DFT results

Crystal	Space group	Case	Functional	Remark	Result	experiment
cubic Cr$_{4}$AlAgS$_{8}$	F-43m	-	MACE-MPA-0 (machine-learned potential)	-	energy of formation -0.72 eV/atom	-
orthorhombic ordered Ge$_{0.5}$Si$_{0.5}$O$_{2}$	Pmn2$_{1}$	-	WC	-	theoretical smallest direct gap 2.869 eV	-
HfNbV2O8	P2, no. 3	-	DFT-r2SCAN	-	density of states within about 0.4 eV of the Fermi level 0.322 states/eV per atom; spin polarisation near the Fermi level 99.94 %; largest spin moment on one atom 1.515 μB	-
monoclinic Ir$_{2}$PtCoSi$_{4}$	Pm	-	PET-OMat-S (machine-learned potential)	-	shear modulus (Hill average) 87.14 GPa; Young's modulus (Hill average) 227.4 GPa; Poisson's ratio (Hill average) 0.305; longitudinal speed of sound in a polycrystal 5.309 km/s; transverse speed of sound in a polycrystal 2.811 km/s; elastic Debye temperature 386.9 K	-
orthorhombic VTa$_{2}$C$_{3}$	Immm	-	DFT-PBE	-	density of states within about 0.2 eV of the Fermi level 0.425 states/eV per atom	-
orthorhombic manganese dioxide	Pnnm	ε_[001] = +1%, uniaxial	DFT-PBEsol	-	net moment 0.00 μB/atom	-
rhombohedral Ta$_{2}$LiNaO$_{6}$	R3	-	MACE-MPA-0 (machine-learned potential)	-	bulk modulus 103 GPa	-
orthorhombic Al$_{3}$Cd$_{5}$	Amm2	under biaxial strain of -0.5% in the (001) plane	optB86b-vdW	-	theoretical band gap 0.00 eV	-
hexagonal ordered InSe$_{0.5}$S$_{0.5}$	P-6m2	-	PBE+D3(BJ)	-	elastic constant C13 13.59 GPa; elastic constant C33 39.85 GPa; elastic constant C44 9.47 GPa; Poisson's ratio (Hill average) 0.277	-
orthorhombic ZnNi$_{2}$Zr$_{2}$Ge	Amm2	-	DFT-PBE	-	energy of formation -0.47 eV/atom	-
Ag2GaVTe4	I-4	-	DFT (LDA)	-	largest spin moment on one atom 1.783 μB	-
InGaAl3N5	R3m	+2% biaxial strain in the (0001) plane, other dimensions held	DFT-PBE	-	mean electron mass 0.19 m_e	-
trigonal ordered Cd$_{0.5}$Zn$_{0.5}$Te	P3m1	-	DFT-PBE	-	volume 32.8 Å³/atom	-
Bi$_{2}$MnSe$_{4}$	-	2D sheet	DFT-r2SCAN	-	largest spin moment on one atom 4.330 μB	-
rhombohedral MoAsF	R3m	ε_[1-100] = +0.75%, uniaxial	PBE+D3(BJ)	doubtful	hole mass (harmonic mean over directions) 1.722 m_e	-
orthorhombic TaCl$_{2}$I$_{2}$	Immm	under +4.5% shear between [010] and [100]	r²SCAN+D3(BJ)	-	mean distance to the nearest neighbour 2.521 Å; shortest distance from I to its first shell of neighbours 2.752 Å; longest distance from I to its first shell of neighbours 2.901 Å	-
trigonal bismuth scandate	P3m1	-	PET-OMat-S (machine-learned potential)	-	volume 13.8 Å³/atom	BiScO3 (C2): volume = 13.73 Å³/atom (diffraction)
orthorhombic AlNiTi	Amm2	ε_[010] = +2%, uniaxial	MEAM (force field)	-	volume 14.2 Å³/atom	-
trigonal ordered Sc$_{0.5}$Al$_{0.5}$N	P-3m1	under biaxial strain of +0.75% in the (0001) plane	DFT-PBEsol	-	lattice constant a 3.044 Å; lattice constant c 14.77 Å; density 4.200 g/cm³; mean distance to the nearest neighbour 2.135 Å; shortest distance from N to its first shell of neighbours 2.084 Å; longest distance from N to its first shell of neighbours 2.196 Å	-
tetragonal HgPbSSe	P4/mmm	-	AM05	-	volume 24.5 Å³/atom	-
trigonal Sn$_{3}$Ag$_{2}$Au$_{3}$Pd$_{4}$	P-3m1	-	DFT-r2SCAN	-	density 12.44 g/cm³; mean distance to the nearest neighbour 2.772 Å; lattice constant a 4.630 Å; lattice constant c 11.42 Å; mean distance from the Sn site to its first shell of neighbours 2.990 Å	-
tetragonal AlSc$_{2}$N$_{3}$	I4/mmm	-	DFT (LDA)	-	volume 10.1 Å³/atom	-
tin diselenide	-	2D sheet, biaxial in-plane strain ε = +1%	GLLB-SC	-	theoretical band gap 1.61 eV	-
SiGe	Pmma	at 3 GPa	DFT-PBEsol	-	longest distance from Si to its first shell of neighbours 2.380 Å; change in volume -3.340 %	-
rhombohedral VNb$_{4}$C$_{5}$	R-3m	P = 6 GPa	DFT-r2SCAN	-	volume 10.6 Å³/atom	-
rhombohedral NbTaLiCsO$_{6}$	R3m	-	DFT-PBEsol	-	energy of formation -2.50 eV/atom	-
hexagonal HfSiC$_{2}$	P6$_{3}$mc	P = 10 GPa	GLLB-SC	-	theoretical smallest direct gap 1.999 eV	-
Ta2W2CN3	Imm2	+2.4% uniaxial strain along [100], other dimensions held	SevenNet-0 (machine-learned potential)	-	energy relative to the unstrained cell 9.084 meV/atom; uniaxial stress, positive in tension 10.86 GPa	-
KLi2FeO3	Cmcm	-	PBE+U	-	volume 12.5 Å³/atom	-
rhombohedral CdCs$_{2}$Se$_{2}$O$_{6}$	R-3m	-	HSE06@PBE	-	theoretical smallest direct gap 5.558 eV	-
tetragonal ordered Hf$_{0.75}$Zr$_{0.25}$O$_{2}$	I-42m	+2% uniaxial deformation along [001], cell otherwise fixed	DFT-PBEsol	-	theoretical band gap 4.44 eV	-
Ga2Al2NP3	Pm	-	PET-OMAD-S (machine-learned potential)	without LO-TO splitting	top optical phonon 569 cm-1	-